DFT results

## Cs1 Li1 Se1 [P4/nmm]
LDA results
atomic volume: 26.5 A^3/atom

## CrB4 [Immm], +1.6% uniaxial strain along [100]
PBEsol results
D(E) averaged from about 0.2 eV below to about 0.2 eV above E$_F$: 0.119 states/eV per atom
ΔE vs. the undeformed cell: 2.566 meV per atom
uniaxial stress (+ tensile, − compressive): 6.936 GPa

## Si1 W1 Zr1 [P$\bar{6}$2m]
PBEsol results
remark: doubtful
electrical resistivity at 300 K: 126.0 μΩ-cm

## Sr3Ga2O6 [I4/mmm]
PBEsol results
bulk modulus B$_0$: 122 GPa

## Au3 Na1 Sn1 Te4 [P$\bar{4}$3m]
PBEsol results
atomic volume: 31.4 A^3/atom

## As1 Ge1 Na1 [P6$_3$mc]
M11-L results
theoretical band gap: 0.79 eV

## B1 AlN, (110)-plane biaxial strain: -3%
r2SCAN+rVV10 results
atomic volume: 7.8 A^3/atom
experimental value: unstrained AlN (P63mc): volume 10.43 Å³/atom (diffraction)

## Nb1 Se1 [P$\bar{6}$m2]
r2SCAN results
D(E) averaged from about 0.4 eV below to about 0.4 eV above E$_F$: 0.656 states/eV per atom
highest Gamma-point phonon wavenumber of the calculated cell: 267.2 cm⁻¹

## Mg3Ca [Pm-3m]
HSEsol results
D(E) averaged from about 0.2 eV below to about 0.2 eV above E$_F$: 0.514 states/eV per atom
average v$_F$: 8.308 10⁵ m/s

## Au1 Cu2 Nb3 Zn6 [Cmmm]
r2SCAN+SOC results
ΔH$_f$: -0.14 eV per atom

## cubic RbMgCl$_3$, (110)-plane biaxial strain: +0.5%
r2SCAN+D4 results
total (electronic + ionic) dielectric constant: 8.4

## L12 TiPt3 [Pm-3m], -1% uniaxial strain along [111]
PET-OMat-S (machine-learned potential) results
lowest zone-center optical phonon frequency (negative if imaginary): 100.3 cm⁻¹

## Al1 Ga1 Mn4 [Cmmm]
LDA results
remark: doubtful: it includes the strain energy of another functional's geometry
ΔH$_f$: -0.24 eV per atom

## β-Y$_2$Si$_2$O$_7$
PBEsol results
ΔH$_f$: -3.34 eV per atom

## C2 Nb3 Se4 Ta1 [Cm]
r2SCAN+D3(BJ)+SOC results
remark: doubtful: it includes the strain energy of another functional's geometry
ΔH$_f$: -0.93 eV per atom

## K2 La1 Te4 Y1 [P2/m]
PBEsol results
bulk modulus B$_0$: 28 GPa

## Al2 As1 O8 P1 [Cmmm]
LDA results
remark: without LO-TO splitting
highest-frequency Γ mode without LO–TO splitting: 878 cm⁻¹

## Pd4Zn2InSn [P4/mmm]
r2SCAN results
atomic volume: 15.8 A^3/atom

## Ag3 Ca1 Ga2 [Cmmm]
r2SCAN-L results
atomic volume: 19.8 A^3/atom

## O1 Sn2 Ti6 [Fm$\bar{3}$m]
PBEsol results
remark: doubtful: the cell is unstable against strain in DFT
C$_{11}$: 111.3 GPa
C$_{12}$: 158.1 GPa
C$_{44}$: 65.78 GPa

## A15 Ti$_3$Pd
AM05 results
remark: doubtful: it includes the strain energy of another functional's geometry
ΔH$_f$: -0.36 eV per atom

## O1 Y3 Zr1 [Pm$\bar{3}$m]
r2SCAN results
remark: without LO-TO splitting
highest-frequency Γ mode without LO–TO splitting: 306 cm⁻¹

## Ge1 Pd1 Ti1 [P$\bar{6}$2m], -1% [11$\bar{2}$0] uniaxial strain
HSE06 results
D(E) averaged from about 0.2 eV below to about 0.2 eV above E$_F$: 0.237 states/eV per atom
ΔE vs. the undeformed cell: 0.857 meV per atom
uniaxial stress (+ tensile, − compressive): -1.768 GPa

## Be1 Ca1 P2 Sr1 [Cmc2$_1$]
HSE06 results
theoretical smallest direct gap: 1.776 eV